Computed values

* loellingite FeAs2: DFT-PBEsol (remark: without LO-TO splitting) highest optical phonon frequency at Γ 342 1/cm
* SiC (P3m1, #156), pressure: 2.5 GPa: DFT-PBEsol (remark: without LO-TO splitting) highest optical phonon frequency at Γ 931 1/cm [experiment: SiC (3-layer polytype, F-43m) at ambient pressure: highest zone-centre phonon 795 cm⁻¹ (Raman)]
* TiZr2NbN4 (titanium zirconium niobium nitride) (P-6m2, #187): DFT-r2SCAN (remark: without LO-TO splitting) highest optical phonon frequency at Γ 658 1/cm
* alpha-CsCl: DFT-PBE (remark: without LO-TO splitting) highest optical phonon frequency at Γ 74 1/cm [experiment: CsCl (Pm-3m): highest zone-centre phonon 101 cm⁻¹ (film, far-infrared transmission)]
* AlB2-type TiB2 (P6/mmm, #191): PET-OMAD-S (machine-learned potential) (remark: without LO-TO splitting) highest optical phonon frequency at Γ 886 1/cm
* zircon (ZrSiO4): DFT-PBEsol (remark: without LO-TO splitting) highest optical phonon frequency at Γ 999 1/cm [experiment: highest zone-centre phonon 1008 cm⁻¹ (zircon, tetragonal, Raman spectroscopy)]
* cubic YSn3: SevenNet-l3i5 (machine-learned potential) (remark: without LO-TO splitting) highest optical phonon frequency at Γ 104 1/cm
* Sc3AgN (Pm-3m): DFT-r2SCAN (remark: without LO-TO splitting) highest optical phonon frequency at Γ 424 1/cm
* CaF2-type CoSi2, uniaxial strain ∥ [110]: +2%: GFN1-xTB (tight binding) (remark: without LO-TO splitting) highest optical phonon frequency at Γ 338 1/cm
* rock salt ScAs (Fm-3m, #225): DFT-PBE (remark: without LO-TO splitting) highest optical phonon frequency at Γ 232 1/cm
* Sb2AlNAs2 (I-4m2, #119): PET-MAD-S 1.6 (machine-learned potential) (remark: doubtful: it relaxed to a cell whose proportions differ from the given one's by over 8%; without LO-TO splitting) highest optical phonon frequency at Γ 327 1/cm
* rock-salt KBr (Fm-3m), at 1.5 GPa: DFT-PBE (remark: without LO-TO splitting) highest optical phonon frequency at Γ 124 1/cm [experiment: KBr (Fm-3m): highest zone-centre phonon 115 cm⁻¹ (film, far-infrared transmission)]